Simulation summary

| Crystal | Symmetry | System | lab value | Functional | Result |
|---|---|---|---|---|---|
| GaOF | #31 | - | - | perturbation theory (r2SCAN) | electronic permittivity, as AMSET was given it 3.1 |
| Sc$_2$NiIn$_8$ (101) surface | #123 | nonmagnetic calculation | - | DFT-r2SCAN | work function 4.02 eV |
| arsenopyrite-type FeAsTe | - | - | - | DFT-r2SCAN | shear modulus 99 GPa; Young's modulus 232 GPa |
| LaMg3Rh | P21/m | - | - | linear response in r2SCAN | electron-phonon coupling λ in r2SCAN, with any correction for spin-orbit coupling 0.39 |
| Mg$_2$Sn$_2$AsP$_3$ | #5 | temperature: 300, mass of: As, mass: 31.0 | - | Boltzmann equation in r2SCAN+rVV10, with As's mass set to 31 | share of the lattice thermal conductivity that is tunnelling between modes at 300 K by the Boltzmann equation in r2SCAN, with one element's mass changed 0.53 %; share of the heat-carrying phonons' scattering that is by four-phonon collisions at 300 K by the Boltzmann equation in r2SCAN, with one element's mass changed 8.3 %; free path beyond which half of the heat is carried at 300 K by the Boltzmann equation in r2SCAN, with one element's mass changed 216.4 nm; lattice thermal conductivity along a at 300 K by the Boltzmann equation in r2SCAN, with one element's mass changed 17.62 W/(m K); lattice thermal conductivity along b at 300 K by the Boltzmann equation in r2SCAN, with one element's mass changed 14.96 W/(m K); lattice thermal conductivity along c at 300 K by the Boltzmann equation in r2SCAN, with one element's mass changed 15.36 W/(m K) |
| LaZrTa$_3$O$_{11}$ | #5 | - | - | DFT-r2SCAN | shear modulus 65 GPa; Young's modulus 172 GPa |
| Ho$_3$SnTe$_2$ | #71 | - | - | optB86b-vdW | energy of formation -1.19 eV/atom |
| Ca$_3$CoNb$_2$O$_9$ | #14 | - | - | DFT-HSE06 | calculated least direct gap 3.65 eV |
| BaThCd$_4$ | #191 | - | - | DFT-r2SCAN | energy of formation -0.31 eV/atom |
| HgGa$_4$Sb$_4$Te (11$\bar{2}$0) surface | #160 | - | - | DFT-r2SCAN | surface energy 0.45 J/m2 |
| Ti$_4$Ge$_3$Si (014) surface | #11 | - | - | DFT-r2SCAN | surface energy 1.23 J/m2 |
| B8 MgTe | - | - | - | r2SCAN+rVV10 | lattice thermal conductivity along a at 300 K by the Boltzmann equation in r2SCAN 2.52 W/(m K); lattice thermal conductivity along b at 300 K by the Boltzmann equation in r2SCAN 2.52 W/(m K); lattice thermal conductivity along c at 300 K by the Boltzmann equation in r2SCAN 3.75 W/(m K); free path beyond which half of the heat is carried at 300 K by the Boltzmann equation in r2SCAN 14.0 nm; mean lattice thermal conductivity with one isotope of each element at 300 K by the Boltzmann equation in r2SCAN 2.97 W/(m K); share of the heat-carrying phonons' scattering that is by four-phonon collisions at 300 K by the Boltzmann equation in r2SCAN 8.1 % |
| Y3CuSnSe7 | P63, no. 173 | temperature: 900, bands: hse06, doping: 19 | - | Boltzmann transport with scattering in proportion to the density of states (r2SCAN's bands fitted to HSE06's, with spin-orbit coupling) | Seebeck coefficient with 10¹⁹ electrons per cm³ at 900 K, with scattering in proportion to the density of states -379 μV/K; Seebeck coefficient with 10¹⁹ holes per cm³ at 900 K, with scattering in proportion to the density of states 372 μV/K |
| Ti$_5$Sn$_2$ | #166 | - | - | DFT-r2SCAN | density 6.12 g/cm³; energy above competing phases 36 meV/atom; cohesive energy 4.60 eV/atom; states at Fermi level 0.51 per eV per atom |
| Na$_3$V$_3$O$_8$ | #15 | - | - | r2SCAN+U | volume 12.5 Å³/atom |
| Hf$_4$AlSi (110) surface | #97 | - | - | r2SCAN+rVV10 | surface energy 2.66 J/m2 |
| RbLa$_2$Ti$_2$TaO$_{10}$ (101) surface | #99 | - | - | DFT-r2SCAN | surface energy 0.99 J/m2 |
| LaVN$_3$ | #1 | - | - | DD-r2SCANH with spin-orbit coupling | excess of the least direct gap over the band gap by DD-r2SCANH 0.41 eV |
| Y$_2$CrO$_6$ | #121 | - | - | r2SCAN+U, of the electrons alone, at long wavelengths | birefringence 0.025; refractive index 2.014 |
| CdIn$_2$GeP$_4$ | #121 | - | - | HSE06 with spin-orbit coupling where it matters, over all directions | mean electron mass 0.11 m_e |
| WSeS | #164 | - | - | strained cells' stresses (r2SCAN+rVV10) | longitudinal modulus, as AMSET was given it 94 GPa |
| Ba$_2$InSbSe$_5$ | #36 | - | band gap = 1.92 eV (powder) | DFT-HSE06 | calculated least direct gap 2.03 eV; calculated band gap with spin-orbit coupling 1.45 eV |
| HgSbAs | #160 | - | - | r2SCAN+rVV10 | shear modulus 10 GPa; Young's modulus 26 GPa |
| Ta$_2$Mn | #139 | - | - | DFT-r2SCAN | ratio of the second-greatest to the greatest of the three principal plasma energies 1; share of sunlight that a flat surface absorbs 41 %; transmittance of daylight through a film 10 nm thick 11 %; plasmonic quality −ε1/ε2 at 633 nm 0.00; reflectance at 633 nm 59 %; contrast of the reflectance between polarisations at 633 nm 0 points |